Task: estimate the DFT (PBEsol) result for MgZnO2 (No. 31) (uniaxial strain ε = -1.6% along [001]).
Answer: mean atomic volume 11.9 Å³ per atom

As measured, MnNi3 (Pm-3m) has a volume of 11.60 Å³/atom (diffraction).
Task: estimate the WC result for L12 MnNi3 (No. 221).
Answer: mean atomic volume 10.8 Å³ per atom

Task: estimate the DFT (PBE) result for BVGe2 (No. 160) (remark: not the ground state).
Answer: mean atomic volume 17.5 Å³ per atom

Task: estimate the CHGNet 0.3.0 (machine-learned potential) result for Nb2Mo5 (No. 69) (uniaxial strain ε = -1% along [100]).
Answer: mean atomic volume 16.5 Å³ per atom

Q: What does DFT (PBE) give for Pb3HfNb2O9 (No. 65)?
A: The mean atomic volume is 13.9 Å³ per atom.

Task: estimate the PET-OMAD-S+D3(BJ) (machine-learned potential) result for MoSSe (No. 156).
Answer: mean atomic volume 17.4 Å³ per atom

When Ta (Im-3m) is measured, the volume is 18.06 Å³/atom (diffraction).
Q: What does DFT (r2SCAN) give for alpha-Ta?
A: The mean atomic volume is 18.2 Å³ per atom.

Q: What does MACE-MPA-0 (machine-learned potential) give for Y2Sc2InN5 (I4mm) (+2% biaxial strain in the (001) plane)?
A: The mean atomic volume is 13.6 Å³ per atom.

In the lab, unstrained TaC (Fm-3m) shows a volume of 11.04 Å³/atom (diffraction).
Task: estimate the DFT (PBEsol) result for rock-salt TaC (Fm-3m) (+1.5% uniaxial strain along [111]).
Answer: mean atomic volume 11.0 Å³ per atom

Q: What does PET-MAD-S 1.6 (machine-learned potential) give for KRbSn2O3 (No. 166) (+1.6% (0001) biaxial strain)?
A: The mean atomic volume is 23.2 Å³ per atom.

Task: estimate the DFT (PBEsol) result for Mg3SnSe2Te2 (No. 47) (uniaxial strain ε = +1.5% along [001]).
Answer: mean atomic volume 25.0 Å³ per atom

Task: estimate the DFT (LDA) result for ReMoS2Se2 (P3m1).
Answer: mean atomic volume 18.0 Å³ per atom

In the lab, GeTe (Fm-3m) at ambient pressure shows a volume of 26.81 Å³/atom (diffraction).
Q: What does DFT (r2SCAN) give for α-GeTe (R3m) (at 4 GPa)?
A: The mean atomic volume is 25.2 Å³ per atom.

Q: What does DFT (PBE) give for Hf3WC4 (No. 221)?
A: The mean atomic volume is 11.9 Å³ per atom.

Q: What does DFT (PBEsol) give for AlNO4 (No. 186)?
A: The mean atomic volume is 14.7 Å³ per atom.

In the lab, C (P63/mmc) at ambient pressure shows a volume of 5.66 Å³/atom (diffraction).
Task: estimate the DFT (LDA) result for hexagonal diamond (C) (under an applied pressure of 2 GPa).
Answer: mean atomic volume 5.6 Å³ per atom

Q: What does DFT (PBE) give for Ba3PBi (No. 187)?
A: The mean atomic volume is 49.8 Å³ per atom.

Task: estimate the PET-OMAD-S (machine-learned potential) result for Pb2CGe (No. 115).
Answer: mean atomic volume 24.5 Å³ per atom

Task: estimate the SevenNet-l3i5 (machine-learned potential) result for ZrTi5N6 (No. 12) (-2% (001) biaxial strain).
Answer: mean atomic volume 9.8 Å³ per atom

In experiments on unstrained CuInSe2 (I-42d), the volume is 24.30 Å³/atom (293 K, diffraction).
Q: What does DFT (r2SCAN) give for CuAu-ordered CuInSe2 (+1% (001) biaxial strain)?
A: The mean atomic volume is 24.8 Å³ per atom.

In the lab, unstrained PtSe2 (P-3m1) shows a volume of 20.18 Å³/atom (diffraction).
Q: What does r²SCAN+D3(BJ)-ATM give for CdI2-type PtSe2 (uniaxial strain ε = +1.2% along [1-100]) (remark: doubtful: it relaxed to a cell whose proportions differ from the given one's by over 8%)?
A: The mean atomic volume is 21.4 Å³ per atom.

Q: What does DFT (PBEsol) give for CdZn2SSe2 (P3m1) (at 1.5 GPa)?
A: The mean atomic volume is 22.6 Å³ per atom.

Q: What does DFT (PBE) give for FeSi-type RuSi (No. 198)?
A: The mean atomic volume is 13.3 Å³ per atom.

Task: estimate the PET-OMat-S (machine-learned potential) result for Ni3Sn3Sb (No. 8) (+0.5% (100) biaxial strain).
Answer: mean atomic volume 18.4 Å³ per atom

In experiments on unstrained Rh2CuSn (Fm-3m), the volume is 14.51 Å³/atom (diffraction).
Task: estimate the DFT (PBEsol) result for Heusler Rh2CuSn (+1.2% (001) biaxial strain).
Answer: mean atomic volume 14.7 Å³ per atom

In the lab, CdTe (F-43m) shows a volume of 34.01 Å³/atom (diffraction).
Q: What does SCAN give for rock-salt CdTe (Fm-3m)?
A: The mean atomic volume is 27.6 Å³ per atom.

Task: estimate the PET-OMAD-S (machine-learned potential) result for TaSiC2 (No. 186) (under an applied pressure of 5 GPa).
Answer: mean atomic volume 11.9 Å³ per atom

Q: What does DFT (r2SCAN) give for Sn2HfTiO6 (No. 38)?
A: The mean atomic volume is 13.5 Å³ per atom.

Task: estimate the GFN1-xTB (tight binding) result for InGaN2 (No. 166).
Answer: mean atomic volume 12.6 Å³ per atom

Task: estimate the PET-OMat-S+D3(BJ) (machine-learned potential) result for Hf3ZrO8 (No. 25).
Answer: mean atomic volume 11.1 Å³ per atom

Q: What does DFT (PBE) give for PtSiCSn (No. 156) (under an applied pressure of 6 GPa)?
A: The mean atomic volume is 15.9 Å³ per atom.

When SiC (R3m) is measured, the volume is 10.33 Å³/atom (diffraction).
Q: What does vdW-DF-cx give for SiC (No. 156)?
A: The mean atomic volume is 10.7 Å³ per atom.